Computed values

Sc3ZrAs2 (P-4m2) was studied in r2SCAN, where its resistivity from phonons at 300 K (in the basal plane) equals 38.17 μΩ cm, its resistivity from phonons at 300 K (along c) equals 115.3 μΩ cm, its electron-phonon coupling constant λ equals 0.353 and its electrons' mean free path at 300 K equals 4.047 nm.

Within PBEsol, LaNi2P2 (I4/mmm) (+1% biaxial strain in the (001) plane) is found to have a resistivity from phonons at 300 K (in the basal plane) of 30.68 μΩ cm, a resistivity from phonons at 300 K (along c) of 18.22 μΩ cm, an electron-phonon coupling constant λ of 0.389 and an electrons' mean free path at 300 K of 7.422 nm. Experiment gives unstrained LaNi2P2 (I4/mmm) a resistivity of 152 μΩ cm (polycrystal, 300 K, four-probe ac).

Within r2SCAN, tetragonal CoTa2 (I4/mcm, no. 140) is found to have a resistivity from phonons at 300 K (in the basal plane) of 47.40 μΩ cm, a resistivity from phonons at 300 K (along c) of 50.23 μΩ cm, an electron-phonon coupling constant λ of 0.533 and an electrons' mean free path at 300 K of 2.791 nm.

tetragonal AlIr2SrTa (I-4m2, no. 119) (with the lattice vectors of SrHfIr2Al) was studied in r2SCAN, where its resistivity from phonons at 300 K (in the basal plane) equals 44.97 μΩ cm, its resistivity from phonons at 300 K (along c) equals 57.40 μΩ cm, its electron-phonon coupling constant λ equals 0.442 and its electrons' mean free path at 300 K equals 4.057 nm.

rhombohedral GaSc4Zn3 (R-3m, no. 166) was studied in r2SCAN, where its resistivity from phonons at 300 K (in the basal plane) equals 26.07 μΩ cm, its resistivity from phonons at 300 K (along c) equals 26.38 μΩ cm, its electron-phonon coupling constant λ equals 0.257 and its electrons' mean free path at 300 K equals 6.049 nm.

Within r2SCAN, tetragonal BaCuZr (P4/nmm, no. 129) is found to have a resistivity from phonons at 300 K (in the basal plane) of 92.85 μΩ cm, a resistivity from phonons at 300 K (along c) of 204.8 μΩ cm, an electron-phonon coupling constant λ of 1.103 and an electrons' mean free path at 300 K of 1.574 nm.

hexagonal HfO2Sc (P6_3/mmc, no. 194) was studied in PBEsol, where its resistivity from phonons at 300 K (in the basal plane) equals 39.35 μΩ cm, its resistivity from phonons at 300 K (along c) equals 23.82 μΩ cm, its electron-phonon coupling constant λ equals 0.666 and its electrons' mean free path at 300 K equals 3.489 nm.

tetragonal Ge3IrSr (I4mm, no. 107) was studied in r2SCAN, where its resistivity from phonons at 300 K (in the basal plane) equals 32.61 μΩ cm, its resistivity from phonons at 300 K (along c) equals 21.44 μΩ cm, its electron-phonon coupling constant λ equals 0.425 and its electrons' mean free path at 300 K equals 8.136 nm.

Within r2SCAN, tetragonal CaGa3Rh (I4mm, no. 107) is found to have a resistivity from phonons at 300 K (in the basal plane) of 26.77 μΩ cm, a resistivity from phonons at 300 K (along c) of 33.35 μΩ cm, an electron-phonon coupling constant λ of 0.809 and an electrons' mean free path at 300 K of 4.225 nm.

Within r2SCAN, tetragonal Ba4CuZn (P4/mmm, no. 123) is found to have a resistivity from phonons at 300 K (in the basal plane) of 71.85 μΩ cm, a resistivity from phonons at 300 K (along c) of 74.47 μΩ cm, an electron-phonon coupling constant λ of 0.643 and an electrons' mean free path at 300 K of 3.196 nm.

Within r2SCAN, trigonal CN4V2W3 (P3m1, no. 156) is found to have a resistivity from phonons at 300 K (in the basal plane) of 26.96 μΩ cm, a resistivity from phonons at 300 K (along c) of 29.46 μΩ cm, an electron-phonon coupling constant λ of 0.561 and an electrons' mean free path at 300 K of 5.268 nm.

Within PBEsol, rhombohedral CCuTaTi (R3m, no. 160) (with the lattice vectors of TiTaAuC) (remark: doubtful: a control may not isolate what it is meant to, or may not be quite as described) is found to have a resistivity from phonons at 300 K (in the basal plane) of 92.03 μΩ cm, a resistivity from phonons at 300 K (along c) of 160.6 μΩ cm, an electron-phonon coupling constant λ of 0.525 and an electrons' mean free path at 300 K of 3.952 nm.